Simulation summary

Crystal & Space group & Case & Functional & Remark & Result & lab value \\
\hline
GaScN2 & No. 166 & - & GGA-PBE & - & lattice constant a 3.142 Å; lattice constant c 14.95 Å; density 5.562 g/cm³; mean distance to the nearest neighbour 2.188 Å & - \\
PbMgO2 & No. 99 & - & PBE+D3(BJ) & - & energy of formation -1.7 eV/atom & - \\
α-NaOH & Cmcm & +1.5% biaxial strain in the (001) plane & r²SCAN & - & hole mass (harmonic mean over directions) 1.491 m_e; energy relative to the unstrained cell 0.386 meV/atom; mean in-plane stress, positive in tension 0.947 GPa & - \\
2H-SiC & - & hexagonal wurtzite as starting point & optB88-vdW & - & computed smallest direct gap 4.221 eV & SiC (3C, F-43m): smallest direct gap 6.0 eV (298 K) \\
ReW3S2Se6 & No. 156 & - & rSCAN & - & density of states within about 0.4 eV of the Fermi level 0.233 states/eV per atom & - \\
AlAg & No. 187 & +2.4% biaxial strain parallel to (0001), zero out-of-plane strain & PET-MAD-S 1.6 (machine-learned potential) & - & lowest optical phonon at the zone centre (negative if imaginary) 115.2 cm⁻¹ & - \\
Cu2GePAs & No. 99 & - & DFT-LDA & doubtful: it includes the strain energy of another functional's geometry & energy of formation 0.2 eV/atom & - \\
PtPdRu2Si4 & Pm & - & GGA-PBE & - & density 8.955 g/cm³; mean distance to the nearest neighbour 2.429 Å; lattice constant a 5.612 Å; lattice constant b 3.161 Å; lattice constant c 6.439 Å; β of the conventional cell 90.10 ° & - \\
AlBN2 & R3 & - & DFT-LDA & doubtful: it includes the strain energy of another functional's geometry & energy of formation -1.2 eV/atom & - \\
BiAlS3 & R3c & at 1 GPa & HSE & - & computed smallest direct gap 2.557 eV & - \\
NbAlO4 & No. 14 & - & MACE-MPA-0 (machine-learned potential) & - & volume 10 Å³/atom & - \\
Zr2Se3S3 & - & nanosheet & GGA-PBE & without LO-TO splitting & top optical phonon 520 cm-1 & - \\
HgMg3O4 & No. 65 & - & GGA-PBE & doubtful & mean electronic relative permittivity 4.756 & - \\
GeBiInTe4 & - & sheet, -1% biaxial strain in its plane & GGA-PBE & doubtful & electron affinity 4.5 eV & - \\
cubic double perovskite CoMnLa2O6 & - & - & PET-OMat-S (machine-learned potential) & - & bulk modulus 176 GPa & - \\
LuY2LaO6 & No. 6 & - & GGA-PBEsol & - & shear modulus (Hill average) 43.08 GPa; Young's modulus (Hill average) 117.3 GPa & - \\
Si3Ge5 & Pm & +2% biaxial strain in the (010) plane & GGA-PBEsol & - & computed band gap 0.0 eV & - \\
InAlPBi & R3m & -4.5% biaxial strain in the (0001) plane, other dimensions held & MACE-MPA-0 (machine-learned potential) & - & energy relative to the unstrained cell 53.19 meV/atom; mean in-plane stress, positive in tension -7.175 GPa & - \\
BiSbSeTe2 & C2/m & +0.8% biaxial strain in the (100) plane & PET-OMAD-S+D3(BJ) (machine-learned potential) & - & volume 29 Å³/atom & - \\
Ti2SrBaO6 & No. 225 & - & LDA+U & - & computed smallest direct gap 2.167 eV & Ti2SrBaO6 (alloy, Pm-3m): smallest direct gap 3.96 eV (film, optical transmittance) \\
Ni7IrSi8 & No. 8 & +3% equibiaxial strain in (001) & PET-OMat-S (machine-learned potential) & - & volume 13 Å³/atom & - \\
CdCs2Te2O6 & No. 166 & - & PBE+D3(BJ) & - & computed band gap 3.5 eV & - \\
β-Ga2O3 & No. 12 & - & GGA-PBE & - & shortest distance from O to its first shell of neighbours 1.860 Å; longest distance from O to its first shell of neighbours 2.111 Å & - \\
Pt3TiSi4 & No. 6 & -0.75% equibiaxial strain in (001) & r²SCAN & - & volume 15 Å³/atom & - \\